Mg2SnGeO4 [Cm, No. 8], -1% strain applied along the [100] axis
functional: DFT-LDA
theoretical Eg: 1.69 eV

AlB5N6 [P-62m], at 1.5 GPa
functional: r2SCAN+D4
theoretical Eg: 4.46 eV

Sn6SSe3Te2 [C2/m]
functional: DFT (PBEsol)
theoretical Eg: 0.00 eV

ordered In0.5Ga0.5N [R-3m, No. 166]
functional: HSE06 hybrid DFT
theoretical Eg: 1.73 eV
experimental value: In0.5Ga0.5N (alloy, wurtzite, P63mc): band gap = 1.75 eV (film, 295 K, optical absorption)

Tl6WO6 [R-3]
functional: HSE06@PBE
theoretical Eg: 2.51 eV

InAlAsSb [R3m, No. 160], -1.5% strain applied along the [0001] axis
functional: DFT (PBE)
remark: doubtful: the gap is so narrow that the bands may be crossed or inverted
theoretical Eg: 0.04 eV

WTi3Si2Ge2 [Pm]
functional: rSCAN
theoretical Eg: 0.00 eV

Cs2Tl2BrCl5 [I4mm, No. 107], -3.6% strain applied along the [100] axis
functional: HSE06@PBE
theoretical Eg: 1.20 eV

2H-WSe2 [P63/mmc], +3% biaxial strain in the (0001) plane
functional: GW (G0W0 from PBE)
remark: doubtful
theoretical Eg: 0.68 eV
experimental value: unstrained WSe2 (2H, P63/mmc): band gap = 1.2 eV

CuPt-ordered GaP0.5As0.5 [R3m, No. 160]
functional: GW (G0W0 from PBE)
theoretical Eg: 1.53 eV
experimental value: GaP0.5As0.5 (alloy, F-43m): band gap = 2.05 eV

BaSrHfZrO6 [Pmmm, No. 47]
functional: r2SCAN meta-GGA
theoretical Eg: 4.00 eV

In2GaAl3P6 [P3m1, No. 156], in the In2GaAl3As6 lattice
functional: DFT (PBE)
theoretical Eg: 0.65 eV

Hg5Zn3S7Se [P3m1]
functional: DFT-LDA
theoretical Eg: 0.00 eV

YIn3N4 [Cmmm]
functional: DFT (PBEsol)
theoretical Eg: 0.00 eV

ordered In0.5Al0.5N [R-3m, No. 166]
functional: DFT (PBE)
theoretical Eg: 1.68 eV
experimental value: In0.5Al0.5N (alloy, wurtzite, P63mc): optical gap = 2.56 eV (film, sputtered on sapphire, degenerate n-type 10^20-10^21 cm-3, Burstein-Moss shifted)

Ga3Nb3N8 [Pm], +1% biaxial strain in the (100) plane
functional: DFT (PBE)
theoretical Eg: 1.64 eV

GeSi5C2 [Pmm2], -0.5% biaxial strain in the (001) plane
functional: DFT (PBE)
theoretical Eg: 0.00 eV

ordered PtGe0.25Si0.75 [Pmc2_1, No. 26], +2% [010] uniaxial strain, lateral dimensions fixed
functional: DFT (PBE)
theoretical Eg: 0.00 eV

PC2N [P2221]
functional: DFT (PBEsol)
theoretical Eg: 0.00 eV

NiWO4 [P2/c, No. 13], +1% strain applied along the [100] axis
functional: r2SCAN meta-GGA
remark: not the ground state
theoretical Eg: 1.73 eV
experimental value: unstrained NiWO4 (wolframite, P2/c): band gap = 2.97 eV

zinc blende InP
functional: GW (G0W0 from PBE)
theoretical Eg: 1.18 eV
experimental value: band gap = 1.35 eV (300 K)

SrPbZr2O6 [Pmm2], -3.6% uniaxial strain along [010], other dimensions held
functional: DFT (PBEsol)
theoretical Eg: 3.40 eV

A15 Mo3Ge, in the Mo3Pt lattice
functional: r2SCAN meta-GGA
theoretical Eg: 0.00 eV
experimental value: unstrained Mo3Ge (Pm-3n): band gap = 0 eV (a metal, no gap)

SnGe3Se4 [Pm], -0.75% uniaxial strain along [010]
functional: HSE06@PBE
theoretical Eg: 1.05 eV